## SiP₂O₇ [P6₃/m]
DFT (r2SCAN) results
highest polar LO phonon frequency: 1291 cm-1

## hexagonal perovskite CsCuCl₃ [P6₁22]
r2SCAN+rVV10 and HSE06 results
clamped-ion dielectric permittivity ε(∞): 3.14
ionic permittivity: 3.49
real part of the refractive index: 1.77
birefringence: 0.092
reflectance R (hν < Eg): 0.078
electronic polarizability: 13.1 Å³ per formula unit
measured: refractive index 1.885 (powder, at 589 nm, along c, grain immersion)

## Y₂ScIn₃Se₆ [C2/m], hole carriers
HSE06+SOC results
thermopower S with 1e+18 carriers/cm³ at 600 K: 403 uV/K
thermopower S with 1e+19 carriers/cm³ at 600 K: 214 uV/K
thermopower S with 1e+20 carriers/cm³ at 600 K: 73 uV/K

## MgZn₂P₂ [P-3m1]
DFT (r2SCAN) results
formation energy from the elements: -0.49 eV/atom

## Lu₂Co(SO₄)₂(TeO₃)₂ [P-1]
r2SCAN+U results
one-dimensional rms displacement of Lu atoms at 298 K: 0.085 angstrom
one-dimensional rms displacement of Co atoms at 298 K: 0.088 angstrom
one-dimensional rms displacement of Te atoms at 298 K: 0.091 angstrom
one-dimensional rms displacement of S atoms at 298 K: 0.087 angstrom
one-dimensional rms displacement of O atoms at 298 K: 0.112 angstrom

## TiMnPtAl [F-43m], calculated at 300 K
DFT (r2SCAN) results
median mean free path of heat carriers: 90 nm
median group velocity of heat-carrying phonons: 3.1 km/s
median heat-carrier lifetime: 23 ps

## Na₃DyCl₆ [P2₁/c]
hybrid DFT (HSE06) results
clamped-ion dielectric permittivity ε(∞): 2.65
real part of the refractive index: 1.63
birefringence: 0.008
reflectance R (hν < Eg): 0.057
electronic polarizability: 20.6 Å³ per formula unit

## Fe₂CuGe₂ [Pmma]
DFT (r2SCAN) results
rms displacement of Fe along the a axis at 298 K: 0.070 angstrom
b-axis RMS displacement of Fe at 298 K: 0.075 angstrom
u_rms,∥c(Fe, 298 K): 0.066 angstrom
rms displacement of Cu along the a axis at 298 K: 0.077 angstrom
b-axis RMS displacement of Cu at 298 K: 0.078 angstrom
u_rms,∥c(Cu, 298 K): 0.125 angstrom

## TbNi₂Si₂ [I4/mmm]
DFT (r2SCAN) results
ħω_ph at 50% of cumulative ρ(77 K): 15 meV

## scheelite-type AgTcO₄ [I4₁/a], calculated at 300 K
DFT (r2SCAN) results
frequency at 50% cumulative lattice thermal conductivity for 100 nm grains: 61 cm-1
frequency at 90% cumulative lattice thermal conductivity for 100 nm grains: 358 cm-1

## Mg2ScNbO6 [R3]
DFT (r2SCAN) results
remark: signs depend on the cell's orientation
d33 (SHG): -9.92 pm/V
d22 (SHG): 2.50 pm/V
d11 (SHG): -0.88 pm/V
d31 (SHG): -0.21 pm/V

## SrYAgSe₂S [Cmcm]
DFT (r2SCAN) results
one-dimensional rms displacement of Ag atoms at 0 K: 0.046 angstrom
one-dimensional rms displacement of Sr atoms at 0 K: 0.049 angstrom
one-dimensional rms displacement of Y atoms at 0 K: 0.041 angstrom
one-dimensional rms displacement of Se atoms at 0 K: 0.044 angstrom
one-dimensional rms displacement of S atoms at 0 K: 0.052 angstrom

## Ag₂ZnSnTeS₃ [Cm]
r2SCAN+rVV10 and r2SCAN results
average ion-clamped dielectric constant: 8.03

## Sr₄SnS₅ [I4], electron transport
HSE06+SOC results
thermopower S with 1e+18 carriers/cm³ at room temperature: -493 uV/K
thermopower S with 1e+19 carriers/cm³ at room temperature: -301 uV/K
thermopower S with 1e+20 carriers/cm³ at room temperature: -139 uV/K
thermopower S with 1e+21 carriers/cm³ at room temperature: -69 uV/K

## Sc2O2S [P-3m1], at 600 K
DFT (r2SCAN) results
cubic-to-harmonic force ratio in percent at classical thermal displacements: 20
four-phonon percentage of the total scattering rate of heat-carrying phonons: 10
100 × κC/(κP + κC): 5

## CoPtF₆ [R-3], calculated at 300 K
r2SCAN+U results
κL along a in a single 100 nm grain: 5.8 W/(m K)
single-grain lattice thermal conductivity κl (b axis, 100 nm grain): 5.8 W/(m K)
lattice thermal conductivity along the c axis within a single 100 nm grain: 7.8 W/(m K)